{"compound": "GaAlSe₃", "space_group": "R3c", "method": "LDA", "atomic volume [Å³/atom]": 20}
{"compound": "Zn₂SnSiAsP₃", "space_group": "P1", "method": "MACE-MPA-0 (machine-learned potential)", "atomic volume [Å³/atom]": 22}
{"compound": "RbNaMgO₂", "space_group": "C2/c", "system": "pressure: 15 GPa", "method": "PBEsol", "atomic volume [Å³/atom]": 13}
{"compound": "AlScO₃", "space_group": "P2₁/m", "method": "r2SCAN", "atomic volume [Å³/atom]": 11, "lab value": "AlScO3 (Pnma): volume 9.30 Å³/atom (283 K, diffraction)"}
{"compound": "HfRhBi", "space_group": "F-43m", "method": "MS2", "atomic volume [Å³/atom]": 21}
{"compound": "zinc-blende HgSe", "space_group": "F4̄3m", "system": "(110) biaxial strain, ε = -2%", "method": "TPSSh", "atomic volume [Å³/atom]": 30, "lab value": "unstrained HgSe (F-43m): volume 28.15 Å³/atom (diffraction)"}
{"compound": "Zn₄S₂SeTe", "space_group": "Pm", "system": "ε_[100] = +1.6%, uniaxial", "method": "PET-MAD-S 1.6+D3(BJ) (machine-learned potential)", "atomic volume [Å³/atom]": 22}
{"compound": "Mg₂CdZnO₄", "space_group": "P4mm", "system": "(001) biaxial strain, ε = -3%", "method": "r2SCAN", "atomic volume [Å³/atom]": 11}
{"compound": "Mg₂ZnN₂", "space_group": "I4/mmm", "method": "PBEsol", "atomic volume [Å³/atom]": 12}
{"compound": "Ti₂AlN", "space_group": "R3̄m", "method": "BLYP", "atomic volume [Å³/atom]": 14}
{"compound": "Mg₅In", "space_group": "P6̄2m", "method": "PET-OMAD-S (machine-learned potential)", "atomic volume [Å³/atom]": 22}
{"compound": "TaTi2Al4", "space_group": "I4/mmm", "method": "TM", "atomic volume [Å³/atom]": 16}